First-principles data

We ran r2SCAN+rVV10 on Pb26HgS27 (space group Fm-3m) and found that its volume is 26.1 Å³ per atom.

We ran r2SCAN meta-GGA on CaCuN (space group P42/mmc) and found that its shear modulus is 53 GPa and its Young's modulus is 137 GPa.

When Zn2PCl (space group No. 122) is calculated with HSE06 hybrid DFT, the magnetic moment is 0.00 μB per atom.

When Ta2Hf4RbN9 (space group No. 2) is calculated with the RPA on the volume (on r2SCAN's orbitals), the volume by the RPA is 15.96 Å³ per atom.

We ran r2SCAN meta-GGA on CrSb2O14S2 (space group No. 148) and found that its volume is 12.1 Å³ per atom.

When Sc2Si2O7 (space group No. 92) is calculated with r2SCAN for the defects, against the other code's G0W0 band edges, the p-type doping limit above G0W0's valence-band top is 2.61 eV.

We ran r2SCAN+rVV10 on the (01-13) surface of InGa3Te4 (space group P3m1) (remark: may be polar) and found that its surface energy is 0.58 J/m².

When the (0001) surface of Mg2Sc3Sr (space group No. 187) is calculated with r2SCAN+rVV10, the work function is 2.71 eV.

In experiments on ZrTe (P-6m2), the volume is 23.68 Å³/atom (diffraction). When ZrTe (space group No. 129) is calculated with r2SCAN meta-GGA, the volume is 26.3 Å³ per atom.

We ran r2SCAN meta-GGA on Mn5Fe (space group Cmmm) and found that its largest atomic moment is 3.55 μB, its magnetisation is 0.00 T, its size of the spin polarisation at Fermi level is 0.00 % and its lead of parallel spins over the best other order is -178 meV per magnetic atom.

When Ga4Zn3Ge6N14 (space group No. 143) (ion: Cu, by: interstitial, directions: 1) is calculated with a search for hops corrected in HSE06 (with a learned potential, which alone relaxed some or all structures), the migration barrier for interstitial Cu along the easiest path, by HSE06 is 5.07 eV.

We ran r2SCAN meta-GGA on NiGeS (space group No. 29) and found that its shear modulus is 86 GPa and its Young's modulus is 210 GPa.

When Y6Lu5PbO18 (space group No. 6) is calculated with r2SCAN meta-GGA, the volume is 14.6 Å³ per atom.

We ran r2SCAN meta-GGA on La32Sb31 (space group No. 221) (non-spin-polarized) and found that its density is 6.06 g/cm³, its cohesive energy is 4.75 eV/atom and its states at Fermi level is 0.284 per eV per atom.

We ran r2SCANh on Au2MgCl4 (space group No. 10) and found that its volume is 28.3 Å³ per atom.

We ran r2SCAN meta-GGA on Bi2RuHf2Li (space group No. 123) and found that its density is 11.21 g/cm³, its cohesive energy is 4.57 eV/atom and its states at Fermi level is 0.51 per eV per atom.